{"compound": "tetragonal TaNbCN", "space_group": "P4/mmm, #123", "method": "PET-OMAD-S (machine-learned potential)", "elastic stiffness coefficient c44 [GPa]": 107.4, "isotropic Poisson ratio (VRH)": 0.287, "isotropic aggregate V_P [km/s]": 6.670, "transverse sound velocity v_t of the polycrystalline aggregate [km/s]": 3.647, "Debye temperature from elastic wave velocities [K]": 549.2}
{"compound": "trigonal PbZnTe2", "space_group": "P3m1, #156", "method": "LDA", "volume per atom [A^3/atom]": 34.3}
{"compound": "tetragonal CoNi2Ge6", "space_group": "I4/mmm, #139", "method": "GGA-PBE", "remark": "doubtful: it includes the strain energy of another functional's geometry", "heat of formation [eV atom⁻¹]": -0.07}
{"compound": "NiAgCu2", "space_group": "R3m", "method": "GGA-PBE", "heat of formation [eV atom⁻¹]": 0.13}
{"compound": "tetragonal Sr2Cu3O4Br2", "space_group": "I4/mmm, #139", "system": "uniaxial strain ε = -1% along [001]", "method": "GGA-PBEsol", "average transverse strain [%]": 0.099}
{"compound": "rhombohedral ordered Sn0.75Si0.25", "space_group": "R3m, #160", "method": "GGA-PBEsol", "DOS near E_F (about ±0.2 eV) [states/eV per atom]": 0.072}
{"compound": "hexagonal ZrNiAl", "space_group": "P-62m, #189", "method": "PET-OMat-S (machine-learned potential)", "heat of formation [eV atom⁻¹]": -0.65}
{"compound": "orthorhombic ordered Sn1.5Ge1.5N4", "space_group": "Imm2, #44", "method": "GGA-PBEsol", "B_0 [GPa]": 196}
{"compound": "trigonal Ga3P2As", "space_group": "P3m1, #156", "system": "+1.6% biaxial (0001) strain at constant perpendicular cell length", "method": "GGA-PBEsol", "calculated E_g^dir [eV]": 0.981}
{"compound": "orthorhombic La2Al3Pb", "space_group": "Pmm2, #25", "method": "PET-OMat-S (machine-learned potential)", "heat of formation [eV atom⁻¹]": -0.45}
{"compound": "trigonal Fe2Ni", "space_group": "P-3m1, #164", "method": "GGA-PBE", "DOS near E_F (about ±0.2 eV) [states/eV per atom]": 0.961, "Fermi-surface average of v_F [10⁵ m/s]": 3.023, "spin polarisation of the electronic states near the Fermi level [%]": -61.54, "maximum local spin moment [μ_B]": 2.522}
{"compound": "ZrTiO4", "space_group": "I-4m2", "system": "+1.2% uniaxial strain along [110]", "method": "GGA-PBEsol", "calculated E_g^dir [eV]": 2.528, "lab value": "unstrained ZrTiO4 (alloy, Pbcn): band gap 3.65 eV (diffuse reflectance at room temperature)"}
{"compound": "monoclinic CuInF4", "space_group": "C2/m, #12", "system": "-2.4% (001) biaxial strain", "method": "PET-OMat-S+D3(BJ) (machine-learned potential)", "remark": "without LO-TO splitting", "top zone-centre optical mode [cm^-1]": 437}
{"compound": "orthorhombic BaCuO2", "space_group": "Cmcm, #63", "method": "r²SCAN", "heat of formation [eV atom⁻¹]": -1.88}
{"compound": "rhombohedral ordered Mg0.5Cd0.5Te", "space_group": "R3m, #160", "system": "-1% (0001) biaxial strain", "method": "PET-OMat-S (machine-learned potential)", "volume per atom [A^3/atom]": 35.0}
{"compound": "trigonal ordered Ga0.5Al0.5N", "space_group": "P3m1, #156", "system": "-0.8% (0001) biaxial strain", "method": "r²SCAN", "CBM effective mass [m₀]": 0.28}
{"compound": "hunchunite (Au2Pb)", "system": "+3.6% (110) biaxial strain", "method": "EAM (force field)", "volume per atom [A^3/atom]": 21.7, "lab value": "unstrained Au2Pb (Fd-3m): volume 20.75 Å³/atom (diffraction)"}
{"compound": "monoclinic NaFeO2", "space_group": "C2/m, #12", "system": "+2.4% (100) biaxial strain", "method": "AM05", "maximum local spin moment [μ_B]": 3.822, "lab value": "unstrained NaFeO2 (β, Pna21): ordered moment 4.2 μB (for Fe, 290 K)"}
{"compound": "rhombohedral Li2TaNbO6", "space_group": "R3, #146", "system": "+2.25% biaxial (11-20) strain at constant perpendicular cell length", "method": "GGA-PBEsol", "calculated band gap [eV]": 3.34}
{"compound": "rhombohedral Li2TaNbS6", "space_group": "R3, #146", "method": "GGA-PBE", "lattice parameter a [angstrom]": 6.314, "c [angstrom]": 16.93, "volumetric mass density [g/cm3]": 4.092, "mean NN distance [angstrom]": 2.372, "smallest first-neighbour distance of tantalum [angstrom]": 2.331, "longest Ta bond length in the first coordination shell [angstrom]": 2.602}
{"compound": "cubic ScAg2Cd", "space_group": "Fm-3m, #225", "method": "GGA-PBE", "DOS near E_F (about ±0.2 eV) [states/eV per atom]": 0.680, "Fermi-surface average of v_F [10⁵ m/s]": 4.953, "isotropically averaged Drude plasma energy [eV]": 4.978, "ρ × λ (directional average) [10⁻¹⁶ Ω m²]": 10.93}
{"compound": "monoclinic ordered CdS0.75Se0.25", "space_group": "Cm, #8", "system": "at p = 6 GPa", "method": "HSE06@PBE", "calculated band gap [eV]": 1.97}
{"compound": "ZrNb5", "space_group": "P2/m", "method": "GGA-PBE", "lattice parameter a [angstrom]": 2.940, "b-axis lattice constant [angstrom]": 4.677, "c [angstrom]": 8.234, "volumetric mass density [g/cm3]": 8.150, "mean NN distance [angstrom]": 2.842, "lattice angle β of the conventional cell [°]": 90.50}
{"compound": "orthorhombic ordered AlP0.5As0.5", "space_group": "Pmn2_1, #31", "method": "PBE+D3(BJ)", "lowest optical phonon frequency at Γ (imaginary shown as negative) [cm^-1]": 88.74}
{"compound": "hexagonal close-packed Ti", "system": "uniaxial ε_[0001] = +2.25%, ε_⊥ = 0", "method": "GGA-PBE", "remark": "without LO-TO splitting", "top zone-centre optical mode [cm^-1]": 161}
{"compound": "trigonal CdZnSSe", "space_group": "P3m1, #156", "method": "LDA", "harmonic average of the effective mass of holes over crystal directions [m₀]": 0.212}
{"compound": "tetragonal MoRu", "space_group": "P4/mmm, #123", "method": "PW91", "DOS near E_F (about ±0.2 eV) [states/eV per atom]": 1.093, "Fermi-surface average of v_F [10⁵ m/s]": 5.894}
{"compound": "Hf6S10TeSe", "system": "sheet, +2% biaxial strain in its plane", "method": "GGA-PBE", "remark": "doubtful", "E_strained − E_unstrained [meV/atom]": 7.914}
{"compound": "La3Ti2AlO9", "space_group": "P4/mmm", "system": "at 16 GPa", "method": "r²SCAN", "DOS near E_F (about ±0.4 eV) [states/eV per atom]": 0.252}
{"compound": "Hf2TiVSe8", "space_group": "Pm", "method": "GGA-PBEsol", "remark": "doubtful: it includes the strain energy of another functional's geometry", "heat of formation [eV atom⁻¹]": -0.87}
{"compound": "rhombohedral CrFeO3", "space_group": "R3c, #161", "system": "+2% (0001) biaxial strain", "method": "GGA-PBE", "out-of-plane strain normal to (0001) [%]": -1.961}
{"compound": "monoclinic PtNiAl2", "space_group": "P2_1, #4", "method": "GGA-PBEsol", "smallest first-neighbour distance of platinum [angstrom]": 2.485, "longest Pt bond length in the first coordination shell [angstrom]": 2.963}